DFT results

PBEsol gives MoVSe4 (space group P-6m2) a highest spin magnetic moment among all atomic sites of 0.755 Bohr magnetons.
PBEsol predicts that Al3TaHfC4 (space group P-6m2) (+1.6% uniaxial strain parallel to [1-100]) has a mean atomic volume of 11.4 Å3/atom.
PBE gives an atomically thin sheet of InLiCl4 an average nearest-neighbor distance ⟨dNN⟩ of 2.538 angstrom, a thickness t measured between outermost atomic centres of 2.948 angstrom, a lattice parameter a of 3.793 angstrom, a b of 6.461 angstrom and an average In-site bond length (6 nearest neighbors) of 2.568 angstrom.
PBEsol predicts that Ag3LaBa2O6 (space group P4/mmm) (+4.5% biaxial strain in (110), no Poisson relaxation) has an energy difference ΔE with respect to the unstrained lattice of 36.35 meV/atom and a mean in-plane stress (negative in compression) of 6.961 GPa.
PBE gives Ni4Pt3 (space group C2/m) (AFM, alternating (010) planes) (remark: doubtful) a D(E) averaged from about 0.4 eV below to about 0.4 eV above EF of 1.897 states/eV per atom.
PBE gives LiPdSi2 (space group Cmcm) (on the lattice of LiNiSi2) a D(E) averaged from about 0.2 eV below to about 0.2 eV above EF of 0.357 states/eV per atom.
PBE+U gives Ca6Cr5O15 (space group P1) a highest spin magnetic moment among all atomic sites of 2.850 Bohr magnetons.
PBEsol predicts that rock-salt GaAs (space group Fm-3m) has an average nearest-neighbor distance ⟨dNN⟩ of 2.653 angstrom, a lattice parameter a of 5.306 angstrom and an average Ga-site bond length (6 nearest neighbors) of 2.653 angstrom.
revPBE gives TaLaO4 (space group P-4m2) a direction-averaged hole mass mh (harmonic mean) of 4.756 m_0.
MACE-MPA-0 (machine-learned potential) gives NbVBa2O6 (space group P4/mmm) a compression modulus of 140 GPa.
PBEsol gives Al2PAs (space group R3m) (-3.6% biaxial strain in the (11-20) plane, other dimensions held) an average nearest-neighbor distance ⟨dNN⟩ of 2.329 angstrom, a shortest As–neighbor distance in the first coordination shell of 2.370 angstrom and a largest As–ligand distance in the first coordination shell of 2.388 angstrom.
r2SCAN predicts that ZnCd3Mg2Te6 (space group C222) (+1% strain along [100], no Poisson relaxation) has a calculated energy band gap of 1.75 eV.
LDA predicts that SnNiCu2 (space group Cmcm) (under biaxial strain of +0.5% in the (001) plane) has a D(E) averaged from about 0.2 eV below to about 0.2 eV above EF of 0.427 states/eV per atom, an energy difference ΔE with respect to the unstrained lattice of 0.393 meV/atom and a mean in-plane stress (negative in compression) of 1.107 GPa.
PBE+U predicts that CaGeV2O8 (space group C2/c) has a magnetization M of 0.00 μB per atom.
revTPSS predicts that TaNbS2Te2 (space group P-6m2) (remark: doubtful: it includes the strain energy of another functional's geometry) has a formation energy per atom of -0.73 eV atom⁻¹.
PET-OMat-S (machine-learned potential) gives CsCl-type AlCo a compression modulus of 176 GPa. Experimentally, it has a bulk modulus of 162 GPa.